Calculated properties

[r²SCANh] monoclinic Lu2WO6 (P2/c, monoclinic): calculated band gap = 4.5 eV
[DFT (r2SCAN)] orthorhombic HfTi2Ga (Cmcm, orthorhombic): bulk modulus = 109 GPa
[DFT (r2SCAN)] rhombohedral BaTiP2 (R-3m, rhombohedral): bulk modulus = 74 GPa
[DFT (r2SCAN)] scheelite lutetium lithium fluoride(112) slab: surface energy = 0.7 J/m2
[DFT (r2SCAN)] triclinic PbLa7GaAl7O24(01-1) slab (P1, triclinic): surface energy = 1.6 J/m2
[DFT (r2SCAN)] rhombohedral Mn2GaC (R-3m, rhombohedral): largest atomic moment = 2.36 μB, magnetisation = 0.00 T, size of the spin polarisation at Fermi level = 0.00 %, lead of parallel spins over the best other order = -47 meV per magnetic atom [lab value: Mn2GaC (P63/mmc): ordered moment 1.51 μB (film, 150 nm, for Mn, 300 K, neutron diffraction)]
[DFT (r2SCAN)] Sc2BAs3O12 (P63/m): shear modulus = 34 GPa, Young's modulus = 85 GPa
[r²SCAN+rVV10] GdIn23As8Se24 (Cm): volume = 29 Å³/atom
[r²SCAN+rVV10] tetragonal SrAgCuSiSe4(001) slab (I-4, tetragonal): surface energy = 0.5 J/m2
[DFT (r2SCAN)] WAl2C3 (Cmc21): density = 6.10 g/cm³, energy above competing phases = 251 meV/atom, cohesive energy = 6.27 eV/atom
[DFT (r2SCAN)] ScNiSi2 (Cmcm): density = 4.51 g/cm³, energy above competing phases = -11 meV/atom, cohesive energy = 5.27 eV/atom, states at Fermi level = 0.36 per eV per atom
[DFT (r2SCAN)] tetragonal Ir8Zn4GaSi3 (P4/mmm, tetragonal), H_i: binding energy of one added H atom = -0.43 eV, volume that one added H atom takes up = 3.8 Å³, change of the cell's net moment with one H atom added = 0.00 μB
[DFT (r2SCAN)] Li4CaSi2S2 (P-3m1), neutral S vacancy: change of the net moment by a vacancy = 0.00 μB
[r²SCAN+U] tetragonal NaLi2VO4 (I-42m, tetragonal): magnetic moment = 0.0 μB/atom
[DFT (r2SCAN)] YMn2NbO6 (R3): bulk modulus = 156 GPa
[HSE06 with independent particles] Ba2Pb4(OH)2S5 (C2), wavelength: 589: electronic permittivity by independent particles on HSE06's bands = 7.90